Within our DFT code (PBEsol), Si: the Si(001) surface with 2 N and 2 H added, structure ed070d is found to have a total energy change from the initial state of 0.53 eV.
CuDyAs$_{2}$ (P4/nmm) was studied in DFT-r2SCAN, where its volume equals 19 A^3/atom. Experimentally, it has a volume of 18.57 Å³/atom (295 K, diffraction).
Within r²SCAN+rVV10, PtZrGe (F$\bar{4}$3m) is found to have a volume of 19 A^3/atom. Experiment gives PtZrGe (Pnma) a volume of 16.91 Å³/atom (295 K, diffraction).
CaMnCuP2 (P3m1) was studied in r²SCAN+rVV10, where its volume equals 18 A^3/atom.
Within TASK, cubic CaCsCl$_{3}$ is found to have a theoretical energy difference ΔE$_{g}$ between the smallest direct and fundamental band gaps in TASK of 0.20 eV.
Within VASP (PBEsol with hybrid band edges), as-grown cubic GaN with 10^16 cm⁻³ Mg doping (growth conditions: 1400 °C, anion share 1) is found to have an acceptor ionization energy E$_{A}$ of 0.127 eV.
Within DFT-r2SCAN, K2Be3S4 (P-4m2) is found to have a theoretical density of 2.37 g cm⁻³, a decomposition energy (negative if stable) of 254 meV per atom and a cohesive energy of 3.83 eV per atom.
Within an estimate of Eu²⁺'s light (r²SCAN+U ΔSCF and a learned potential's force constants, scaled to measurement), AlNaK$_{4}$S$_{4}$ (I$\bar{4}$) is found to have a predicted 5d → 4f emission energy E$_{em}$ of Eu²⁺ of 0.91 eV.